Computed values

| crystal | symmetry | case | functional | remark | result | experiment |
|---|---|---|---|---|---|---|
| Ge1 Nb1 | P6₃/mmc, #194 | - | LDA | - | DOS within ~0.2 eV of E_F 0.883 states/eV per atom; mean Fermi velocity ⟨v_F⟩ 4.595 10⁵ m/s | - |
| Ba1 Cu1 In1 Si2 | I4̄m2, #119 | - | HISS | - | DOS within ~0.2 eV of E_F 0.138 states/eV per atom | - |
| Se1 Sn4 Te4 Zn1 | I4mm, #107 | - | r²SCAN+rVV10 | - | DOS within ~0.2 eV of E_F 0.109 states/eV per atom | - |
| Sn₂Se₃ (tin sesquiselenide) | R3̄m, #166 | on the lattice of Sn2Te3 | rVV10 | doubtful | DOS within ~0.2 eV of E_F 0.423 states/eV per atom | - |
| Mg3IrAu2 | P4/mmm | - | LDA | - | DOS within ~0.2 eV of E_F 0.297 states/eV per atom | - |
| Heusler MnPd₂In | - | - | SOGGA | - | DOS within ~0.2 eV of E_F 0.472 states/eV per atom; mean Fermi velocity ⟨v_F⟩ 6.956 10⁵ m/s; degree of spin polarisation around E_F -21.69 %; highest spin moment of any atom 3.852 μB | ordered moment 4.3 μB (powder, for Mn, neutron diffraction) |
| C2 Nb4 P1 Si1 | P6̄m2, #187 | - | r2SCAN | - | DOS within ~0.2 eV of E_F 0.319 states/eV per atom | - |
| I2 Mo1 O2 | C2/c, #15 | at 6 GPa | vdW-DF-cx | - | DOS within ~0.2 eV of E_F 0.210 states/eV per atom | - |
| NaO3 | Imm2 | - | HSE06 | - | DOS within ~0.2 eV of E_F 0.216 states/eV per atom; mean Fermi velocity ⟨v_F⟩ 3.483 10⁵ m/s | - |
| Lu3GeS2 | P-3m1 | on the lattice of Sc3GeS2 | HSE06 | - | DOS within ~0.2 eV of E_F 0.261 states/eV per atom | - |
| Ag2 Al3 Ti1 | Pm, #6 | on the lattice of TiCu2Al3 | PBEsol | - | DOS within ~0.2 eV of E_F 0.351 states/eV per atom; direction-averaged ω_p 4.539 eV; directionally averaged resistivity–mean free path product 15.17 10⁻¹⁶ Ω m² | - |
| Al2 Mo1 Ti1 | P4/mmm, #123 | - | HSE06 | - | DOS within ~0.2 eV of E_F 0.467 states/eV per atom; mean Fermi velocity ⟨v_F⟩ 4.611 10⁵ m/s | - |